{"compound": "strontium hafnium zirconium oxide Sr2HfZrO6", "space_group": "Fm-3m, cubic", "system": "at 10 GPa", "method": "PBEsol", "cell volume per atom [Å³ per atom]": 13}
{"compound": "Ti4C3N", "space_group": "Pm-3m", "method": "PW91", "cell volume per atom [Å³ per atom]": 10}
{"compound": "CdTiNSb", "space_group": "P3m1", "method": "PBE", "cell volume per atom [Å³ per atom]": 23}
{"compound": "sodium ytterbium selenide NaYbSe2", "space_group": "R-3m, rhombohedral", "method": "PBE", "cell volume per atom [Å³ per atom]": 25, "measured": "volume = 24.67 Å³/atom (298 K, diffraction)"}